Pd2CaBa2Tl2O8 (space group I4/mmm, tetragonal) was studied in r²SCAN, where its net magnetic moment μ equals 0.00 μB/atom.

Ce2ScB4 (space group R-3m) was studied in PBE, where its net magnetic moment μ equals 0.00 μB/atom.

Cs2KP7 (space group Cm) was studied in a fit to the RPA's screening (on r2SCAN's bands), where its screening parameter equals 1.14 Å⁻¹.

Within PBE, CsS (space group Immm, orthorhombic) is found to have an average volume per atom of 44.1 Å3/atom. Experimentally, it has a volume of 43.97 Å³/atom (diffraction).

Within r2SCAN+D4, GePH4Cl3 (space group R3m, rhombohedral) is found to have an average volume per atom of 18.4 Å3/atom.

Within r²SCAN, AuLaO3 (space group Ama2, orthorhombic) is found to have an E_form of -2.09 eV per atom.

Within HSE06, SnMgCs2S4 (space group C2, monoclinic) is found to have a calculated minimum direct energy gap of 3.72 eV.

Within PBE, CdLaAsO (space group P4/nmm, tetragonal) is found to have a net magnetic moment μ of 0.00 μB/atom.

Within r²SCAN, YCs3F6 (space group R-3c, rhombohedral) is found to have an average volume per atom of 24.0 Å3/atom. Experimentally, YCs3F6 (I4/mmm) has a volume of 23.21 Å³/atom (diffraction).

ZnLiBO3 (space group Cc, monoclinic) was studied in HSE06, where its average volume per atom equals 10.3 Å3/atom.

Mn3CoTlO8 (space group Cm, monoclinic) was studied in r2SCAN+rVV10, where its incompressibility equals 170 GPa.

Within r²SCAN, SrBa2Cl6 (space group P-62m, hexagonal) is found to have a clamped-ion permittivity ε_∞ computed with the r2SCAN functional of 3.14.

Within PBE, Zr2Fe3Si (space group P63/mmc) is found to have an E_form of -0.55 eV per atom.

Within a Pourbaix diagram (r2SCAN, with tabulated energies of ions and oxides), NiAsSe (space group P2_13, cubic) is found to have a dissolved plus gaseous atom fraction on an O- and H-free basis (pH = 0, E = 0 V) of 67 %, a PBR based on oxygen-containing solid products (pH 0, 0 V) of 0.0 and a thermodynamic driving force for aqueous decomposition at pH 0 and a potential of 0 V of 0.28 eV per atom.

PtTc2 (space group P-62m, hexagonal) was studied in PBE, where its average volume per atom equals 14.6 Å3/atom.

Within r²SCAN, Zn3MgSe4 (space group I-42m, tetragonal) is found to have an average volume per atom of 23.6 Å3/atom.

Within r²SCAN, U4ON3 (space group Pm-3m, cubic) is found to have a calculated bandgap of 0.00 eV.

Pb3Gd (space group Pm-3m, cubic) was studied in PBE, where its largest atomic magnetic moment equals 6.95 Bohr magnetons, its volume magnetization μ_0M equals 0.00 T, its absolute DOS spin polarization at E_F equals 0.0 % and its energetic preference for ferromagnetism over the lowest-lying alternative ordering equals -13 meV per magnetic atom.

KCaAs (space group P-6m2) was studied in r2SCAN+rVV10, where its E_form equals -0.76 eV per atom.

Within r2SCAN+rVV10, NH4CdCl3-type rubidium tin iodide is found to have an E_form of -1.03 eV per atom.

Within r²SCAN, MnCuF6 (space group Imma, orthorhombic) is found to have a maximum altermagnetic splitting ΔE_max of 0.35 eV, an average altermagnetic spin splitting of 0.061 eV and an altermagnetic (AM) stabilisation energy ΔE = min(E_non-AM) − min(E_AM) of 0.4 meV per magnetic atom.

Within r2SCAN+rVV10, Cu3Sr2O4Cl2 (space group I4/mmm, tetragonal) is found to have a current spin polarization along the optimal direction of 0.0 %, a maximum altermagnetic splitting ΔE_max of 0.00 eV and an average altermagnetic spin splitting of 0.000 eV.

HgMg3Sm2 (space group R-3m, rhombohedral) was studied in the free ion's multiplets, where its μ_eff (free f ion, 300 K) equals 1.6 Bohr magnetons.

Ni3Sc3SbAs2 (space group P-62m, hexagonal) was studied in PBE, where its E_form equals -0.92 eV per atom.